{"formula": "ScTiMn4", "sg": "F-43m", "xc": "PBEsol", "net spin moment [μB per atom]": 0.25}
{"formula": "silver gallium oxide", "sg": "No. 122", "case": "-2.4% uniaxial strain along [110]", "xc": "vdW-DF-cx", "electronic DOS in a window of about ±0.2 eV centered on the Fermi energy [states/eV per atom]": 0.217}
{"formula": "Li2Cu2TiS4", "sg": "I-42m", "xc": "v2-sregTM", "conduction-band effective mass [m_0]": 1.87}
{"formula": "ordered Cd0.5Zn0.5S0.5Se0.5", "sg": "No. 25", "case": "-1.2% biaxial strain in the (001) plane", "experimental value": "Cd0.5Zn0.5S0.5Se0.5 (wurtzite, P63mc): band gap 2.45 eV (film, 300 K, optical transmission)", "xc": "PBEsol+D3(BJ)", "theoretical bandgap [eV]": 0.84}
{"formula": "gamma-gallium selenide", "case": "+1.6% uniaxial strain along [11-20]", "experimental value": "unstrained GaSe (P63/mmc): volume 24.13 Å³/atom (diffraction)", "xc": "BEEF-vdW", "volume per atom [Å³ per atom]": 27.5}
{"formula": "V3Cu2", "sg": "No. 139", "xc": "SevenNet-0 (machine-learned potential)", "volume per atom [Å³ per atom]": 13.0}
{"formula": "ScInSSe", "sg": "No. 160", "xc": "PBEsol", "volume per atom [Å³ per atom]": 23.0}
{"formula": "SnGe7C2", "sg": "I-4m2", "case": "-1% biaxial strain in the (100) plane", "xc": "r2SCAN", "remark": "doubtful", "electronic DOS in a window of about ±0.2 eV centered on the Fermi energy [states/eV per atom]": 0.150}